{"formula": "PbTi2O5 (lead titanium oxide)", "sg": "Pmmn", "xc": "PET-MAD-S 1.6 (machine-learned potential)", "atomic volume [Å3/atom]": 13}
{"formula": "Cu3As", "sg": "Pm-3m", "measured": "Cu3As (P-3c1): volume = 13.48 Å³/atom (diffraction)", "xc": "r2SCAN meta-GGA", "atomic volume [Å3/atom]": 23}
{"formula": "ZrGeO4", "sg": "I4_1/amd", "case": "+1% (001) biaxial strain", "measured": "unstrained ZrGeO4 (I41/a): volume = 10.41 Å³/atom (diffraction)", "xc": "rigid-ion Morse (force field)", "atomic volume [Å3/atom]": 12}
{"formula": "tetragonal LiYO2", "sg": "I41/amd", "measured": "LiYO2 (P21/c): volume = 12.87 Å³/atom (diffraction)", "xc": "GGA-PBEsol", "atomic volume [Å3/atom]": 13}
{"formula": "SnCd2SiP4", "sg": "I-42m", "xc": "MACE-MPA-0 (machine-learned potential)", "atomic volume [Å3/atom]": 24}
{"formula": "MnIrCoGe (manganese iridium cobalt germanide)", "sg": "F-43m", "xc": "GGA-PBEsol", "atomic volume [Å3/atom]": 13}
{"formula": "Ba2STe", "sg": "R-3m", "xc": "PET-MAD-S 1.6 (machine-learned potential)", "atomic volume [Å3/atom]": 38}
{"formula": "Sr4Cu2N", "sg": "I4/mmm", "xc": "GGA-PBEsol", "atomic volume [Å3/atom]": 28}
{"formula": "Ba6MoWO12 (barium molybdenum tungsten oxide)", "sg": "R-3", "xc": "HSE06 hybrid DFT", "atomic volume [Å3/atom]": 18}
{"formula": "YLaTe2F2", "sg": "P2/m", "xc": "r2SCAN meta-GGA", "atomic volume [Å3/atom]": 27}
{"formula": "Mg2Pd", "sg": "I4/mmm", "xc": "BEEF-vdW", "atomic volume [Å3/atom]": 18}
{"formula": "Fe3Ni2", "sg": "C2/m", "xc": "r2SCAN meta-GGA", "atomic volume [Å3/atom]": 11}